Calculated properties

| formula | space group | system | measured | theory | remark | result |
|---|---|---|---|---|---|---|
| cubic BaSrInSbO$_{6}$ | F-43m | - | - | SevenNet-0 (machine-learned potential) | - | volume 14.4 Å³ per atom |
| triclinic LiSn$_{2}$Cl$_{5}$ | P1 | - | - | HSE12 | - | theoretical band gap 3.52 eV |
| monoclinic InAl$_{2}$P$_{2}$Sb | Cm | - | - | GGA-PBEsol | without LO-TO splitting | top optical phonon 432 cm⁻¹ |
| tetragonal Nb$_{2}$MnFeIr$_{2}$Al$_{2}$ | P-4m2 | -0.75% equibiaxial strain in (001) | - | HISS | doubtful: the cells may be in different spin or electronic states, so their differences needn't come from the stated change | net moment 0.12 μB per atom |
| cubic ScPd$_{2}$Cd | Fm-3m | - | - | r²SCAN | - | energy of formation -0.75 eV per atom |
| KLaO2 | P63/mmc | - | - | r²SCAN | - | mean electron mass 0.98 electron masses |
| monoclinic Cu$_{2}$TiTe$_{3}$ | P2$_{1}$/m | - | - | rev-vdW-DF2 | - | energy of formation -0.39 eV per atom |
| VMoCr2C2 | Pm, #6 | - | - | RPA@r2SCAN | - | energy of formation -0.23 eV per atom |
| tetragonal CaSiN$_{2}$ | P4/nmm | - | CaSiN2 (orthorhombic, Pbca): optical gap = 4.16 eV (approximate value, diffuse reflection spectrum) | HSE | - | theoretical smallest direct gap 1.920 eV; median energy of the optical transitions 9.766 eV |
| tetragonal Fe$_{2}$Co$_{9}$Cu | P4/mmm | - | - | GGA-PBEsol | - | energy of formation 0.06 eV per atom |
| trigonal ReWS$_{3}$Se | P3m1 | - | - | rVV10 | - | density of states within about 0.4 eV of the Fermi level 0.495 states/eV per atom; spin polarisation near the Fermi level 14.98 %; shear modulus (Hill average) 23.86 GPa; Young's modulus (Hill average) 61.61 GPa; elastic constant C11 120.1 GPa; elastic constant C12 60.79 GPa |
| Ta11NbCr4 | Pm-3m | +2% uniaxial strain along [111] | - | r²SCAN | - | density of states within about 0.4 eV of the Fermi level 1.189 states/eV per atom; energy relative to the unstrained cell 1.941 meV/atom; uniaxial stress, positive in tension 1.963 GPa |
| rhombohedral Mg$_{3}$CrO$_{6}$ | R3 | - | - | r²SCAN | - | energy of formation -2.38 eV per atom |
| orthorhombic TiBr$_{2}$I$_{2}$ | Cmmm | [001]–[100] shear strain: +1.8% | - | SCAN | - | hole mass (harmonic mean over directions) 1.562 m_e |
| Si7C | Pm | +3% biaxial strain in the (100) plane | - | r²SCAN | - | lattice constant a 5.990 Å; lattice constant b 3.731 Å; lattice constant c 6.522 Å; density 2.377 g/cm³; mean distance to the nearest neighbour 2.166 Å; shortest distance from Si to its first shell of neighbours 1.950 Å |
| Ti2BiSb3 | Fmm2 | - | - | GGA-PBEsol | - | volume 21.6 Å³ per atom |
| InN | - | - | volume = 15.39 Å³/atom (diffraction) | PBEsol+D3(BJ) | - | volume 15.1 Å³ per atom |
| rhombohedral MgZn$_{6}$Se$_{5}$Te$_{2}$ | R3m | - | - | SCAN | - | theoretical band gap 0.68 eV |
| orthorhombic CrCo$_{2}$ | Cmcm | -2% equibiaxial strain in (001) | - | r2SCAN+rVV10 | - | volume 9.9 Å³ per atom |
| orthorhombic LaLuSe$_{3}$ | Pnma | - | - | MACE-MPA-0+D3(BJ) (machine-learned potential) | - | volume 26.4 Å³ per atom |
| hexagonal Fe$_{6}$AlGe | P-6m2 | magnetic ordering: ferromagnetic | - | GGA-PBEsol | without LO-TO splitting | top optical phonon 368 cm⁻¹ |
| tetragonal PtPd$_{3}$Ni$_{4}$ | I4/mmm | - | - | EAM (force field) | - | lowest optical phonon at the zone centre (negative if imaginary) 95.06 cm⁻¹ |
| C18H12AgS12 | P-1 | - | - | rVV10 | - | energy of formation 0.01 eV per atom |
| FeCo4Pt | P6/mmm | - | - | HISS | - | density of states within about 0.2 eV of the Fermi level 0.310 states/eV per atom; spin polarisation near the Fermi level -38.02 %; largest spin moment on one atom 3.338 μB |
| trigonal AlS | P-3m1 | - | - | HSE06+D3 | - | volume 22.2 Å³ per atom |
| monoclinic BaCaAl$_{4}$O$_{8}$ | Pm | -2.25% equibiaxial strain in (100), other strain components zero | - | rigid-ion Morse (force field) | - | energy relative to the unstrained cell 12.22 meV/atom; mean in-plane stress, positive in tension -8.382 GPa |
| tetragonal Nb$_{2}$Ir$_{2}$In | P4/mbm | - | - | MACE-MPA-0 (machine-learned potential) | without LO-TO splitting | top optical phonon 212 cm⁻¹ |
| rhombohedral Ga$_{5}$N$_{3}$P$_{2}$ | R3m | +3% equibiaxial strain in (0001), other strain components zero | - | r²SCAN | - | theoretical band gap 0.00 eV |
| V2AlO6 | C2/m | on the lattice of V2InO6 | - | r²SCAN | doubtful: the average over energy may be far from the value at the Fermi level itself, and can even change the other way | density of states within about 0.2 eV of the Fermi level 0.247 states/eV per atom |
| Au5SnAs2 | Immm | - | - | HSE | - | energy of formation 0.13 eV per atom |
| InAl3PAs3 | Pmm2 | - | - | GGA-PBEsol | - | theoretical smallest direct gap 1.208 eV |
| InAl4As4Sb | I-4m2 | at 8 GPa | - | PET-OMat-S (machine-learned potential) | - | volume 23.3 Å³ per atom |